Calculated properties

HfZrMo<sub>2</sub> (Fm-3m) / SCAN (remark: doubtful: the average over energy may be far from the value at the Fermi level itself, and can even change the other way) / density of states within about 0.2 eV of the Fermi level: 1.641 states/eV per atom
PdCuSb<sub>2</sub> (P-3m1) / PBEsol / density of states within about 0.2 eV of the Fermi level: 0.394 states/eV per atom / mean Fermi velocity: 7.754 10⁵ m/s / shear modulus (Hill average): 31.72 GPa / Young's modulus (Hill average): 86.45 GPa / elastic constant C11: 140.4 GPa / elastic constant C12: 97.10 GPa
BaSrW2O8 (I-4) / r²SCAN / static dielectric constant: 8.8
W<sub>3</sub>Ta (Pm-3n) / PBEsol / electron-phonon coupling constant λ: 0.594 / electrons' mean free path at 300 K: 3.859 nm
V<sub>6</sub>N (P-31m) / HSE06 / density of states within about 0.2 eV of the Fermi level: 0.927 states/eV per atom
BeMgZn<sub>2</sub>Te<sub>4</sub> (P-42m) / r²SCAN+SOC / theoretical band gap: 1.93 eV
cubic perovskite CsHgF3 (Pm-3m), -3.6% biaxial strain in the (111) plane / PBEsol / volume: 18.7 Å³/atom [experiment: unstrained CsHgF3 (Pm-3m): volume = 19.09 Å³/atom (diffraction)]
TaZnAl (P4/nmm) / PET-OMat-S (machine-learned potential) / bulk modulus: 123 GPa
BaSi<sub>6</sub>N<sub>8</sub>O (Imm2), (001) in-plane biaxial strain of -1.2% / r²SCAN / static dielectric constant: 11.3
Zn<sub>4</sub>Al (C2/m) / PBEsol / lattice constant a: 8.363 Å / lattice constant b: 3.847 Å / lattice constant c: 5.998 Å / density: 6.506 g/cm³ / mean distance to the nearest neighbour: 2.609 Å / β of the conventional cell: 130.3 °
CoPt2NiSi2 (R3m) / HSE06 / bulk modulus: 210 GPa
Li3LuBr6 (R3) / PBEsol / volume: 24.6 Å³/atom